DFT results

crystal  symmetry  case  measured  theory  remark  result
WP  P63/mmc  -  -  r2SCAN  -  ΔH_f -0.35 eV/atom
SrCaO2  P4/mmm  -  -  rSCAN  doubtful: it includes the strain energy of another functional's geometry  ΔE_mix vs. Fm3̄m SrO and Fm3̄m CaO 56.40 meV per atom
CaF2  Fm-3m  -1% biaxial strain in the (111) plane  -  PBEsol  -  electron effective mass 0.55 mₑ
wurtzite zinc monosulfide  #186  +1.5% biaxial strain in the (0001) plane  -  PET-OMAD-S (machine-learned potential)  -  strain-induced change in total energy 3.987 meV per atom; mean in-plane stress (negative in compression) 2.179 GPa
fcc elemental lithium  -  +3.6% biaxial strain in the (110) plane, other dimensions held  unstrained Li (Im-3m): plasma energy 6.4 eV (Drude fit to optical data)  PBEsol  -  mean density of states in a window of roughly ±0.2 eV centred on E_F 0.502 states/eV per atom; ⟨v_F⟩ 8.039 10⁵ m/s; isotropically averaged Drude plasma energy 6.489 eV; product of resistivity and electron mean free path, averaged over directions 9.953 10⁻¹⁶ Ω m²; strain-induced change in total energy 4.671 meV per atom; mean in-plane stress (negative in compression) 0.987 GPa
Ta3V  Fm-3m  -  -  PBE  doubtful: it includes the strain energy of another functional's geometry  mixing energy relative to V and Ta in the Im3̄m structure 49.57 meV per atom
Cu₂O (red copper oxide)  #224  +1.5% biaxial strain in the (001) plane, other dimensions held  -  PET-OMat-S (machine-learned potential)  -  strain-induced change in total energy 3.675 meV per atom; mean in-plane stress (negative in compression) 3.011 GPa
ceria (ceric oxide)  #225  -1.5% biaxial strain in the (001) plane  -  WC  -  strain-induced change in total energy 7.809 meV per atom; mean in-plane stress (negative in compression) -6.223 GPa
LaPt₂  #227  on the lattice of YPt2  -  r2SCAN  -  electron-phonon coupling parameter 0.196; electron mean free path λ (300 K) 10.32 nm
LiBGeO₄  #82  -  a = 4.501, c = 6.898 Å  PBEsol  -  cell parameter a 4.513 Å; cell length c 6.900 Å; D_calc 3.649 g cm⁻³; mean nearest-neighbor separation 1.591 Å; minimum distance from B to its nearest neighbors 1.477 Å; largest B–ligand distance in the first coordination shell 1.477 Å
fluorite-type PtAl2  Fm-3m  -  volume 17.20 Å³/atom (diffraction)  SevenNet-0 (machine-learned potential)  -  cell volume per atom 17.5 A^3/atom
Pt₂Ga₃  #164  -  -  WC  -  mean density of states in a window of roughly ±0.2 eV centred on E_F 0.228 states/eV per atom